Computed values

formula; space group; case; method; remark; result; observed
Al₂GaAs₃; No. 8; ordered Cm structure with 39% unlike-atom pairs; DFT (PBEsol); doubtful; average electron effective mass 0.08 m_0; -
FeCo; No. 221; -; DFT (PBE); doubtful: the cells may differ in a second way, such as a distortion that only some of them made, so their differences needn't come from the stated change; net magnetic moment μ 2.21 μ_B/atom; net moment = 2.42 μB/atom (at room temperature, by vibrating sample magnetometry, on an annealed powder)
Mg2Sn3S4Se; Imm2; on the lattice of Mg2Pb3S4Se; rev-vdW-DF2; -; calculated min. direct gap 0.501 eV; -
Ge₄SSe₃; No. 9; -; DFT (PBE); doubtful: it includes the strain energy of another functional's geometry; energy relative to the Pm ordering -0.651 meV per atom; -
ZnCdS₂; No. 160; -; DFT (PBE); without LO-TO splitting; top zone-centre optical mode 309 1/cm; -
SnHfPb₂O₆; No. 123; -; revTPSS; -; calculated min. direct gap 2.498 eV; -
SnSiO₄; No. 65; -; SevenNet-l3i5 (machine-learned potential); -; formation energy from the elements -2.00 eV/atom; -
Zn; No. 166; -; DFT (PBEsol); -; mean atomic volume 14.2 Å3/atom; Zn (P63/mmc): volume = 15.21 Å³/atom (diffraction)
MnBaAsCl; No. 8; (001) in-plane biaxial strain of +2.4%; rev-vdW-DF2; -; "maximum local spin moment 4.064 Bohr magnetons; energy difference ΔE with respect to the unstrained lattice 6.511 meV per atom; mean in-plane stress (negative in compression) 1.520 GPa"; -
Ta₃Ge; No. 223; cell parameters taken from V₃Ge; r2SCAN meta-GGA; -; density of electronic states g(E) within roughly 0.2 eV on either side of the Fermi level 0.840 states/eV per atom; -
Au₄LaKO₈; No. 82; -; DFT (PBEsol); -; "ρ 9.273 g/cm3; average distance from each atom to its closest neighbor 2.086 Å; length of lattice vector a 6.210 Å; c-axis length 10.16 Å; mean distance between the potassium site and the 8 closest atoms 2.716 Å"; -
PtCo₇Fe₂; No. 156; -; PET-OMat-S (machine-learned potential); -; "arithmetic mean of the Voigt and Reuss shear moduli 53.13 GPa; polycrystalline Young's modulus (Hill) 143.5 GPa; second-order elastic constant C11 266.4 GPa; second-order elastic constant C12 151.5 GPa; second-order elastic constant C13 82.91 GPa; second-order elastic constant C33 274.2 GPa"; -
NbTaAl₂O₈; No. 8; -; DFT (PBE); -; mean atomic volume 12.1 Å3/atom; -
In₃PSb₂; No. 139; uniaxially strained by +1.6% along [100], zero transverse strain; r2SCAN meta-GGA; -; calculated energy gap 0.00 eV; -
NbTiNO₃; No. 4; cell parameters taken from ZrNbNO₃; SCAN; doubtful; hole conductivity effective mass (directional harmonic mean) 1.523 m_0; -
epsilon-Ti₂N; -; (001) in-plane biaxial strain of -2.4%; DFT (PBE); -; mean atomic volume 12.0 Å3/atom; unstrained Ti2N (P42/mnm): volume = 12.37 Å³/atom (diffraction)
Cr₂SeTe; No. 38; (100) in-plane biaxial strain of -0.75%; DFT-LDA; -; net magnetic moment μ 0.00 μ_B/atom; -
Pt₃SnSe₈; No. 12; (100) in-plane biaxial strain of -1%; PBE+D3(BJ); -; "density of electronic states g(E) within roughly 0.4 eV on either side of the Fermi level 0.213 states/eV per atom; energy difference ΔE with respect to the unstrained lattice 1.982 meV per atom; mean in-plane stress (negative in compression) -1.526 GPa"; -
CoBC₁₂P; No. 46; -; DFT (PBE); -; formation energy from the elements 0.88 eV/atom; -
SnPbCl₄; No. 129; -; rVV10; without LO-TO splitting; top zone-centre optical mode 243 1/cm; -
Mg₂SiO₄; No. 55; -; PBE+D3; -; mean atomic volume 9.0 Å3/atom; Mg2SiO4 (Pnma): volume = 10.33 Å³/atom (298 K, diffraction)
rock-salt TiN; Fm-3m; -; AM05; -; "density of electronic states g(E) within roughly 0.2 eV on either side of the Fermi level 0.403 states/eV per atom; avg. Fermi velocity vF 7.323 10⁵ m/s"; -
BiScO₂Te; No. 107; cell parameters taken from ScBiO₂Se; DFT (PBE); -; "average distance from each atom to its closest neighbor 2.370 Å; mean distance between the tellurium site and the 22 closest atoms 3.535 Å"; -
AlTi₂C MAX phase; -; -; DFT (PBEsol); -; density of electronic states g(E) within roughly 0.2 eV on either side of the Fermi level 0.345 states/eV per atom; -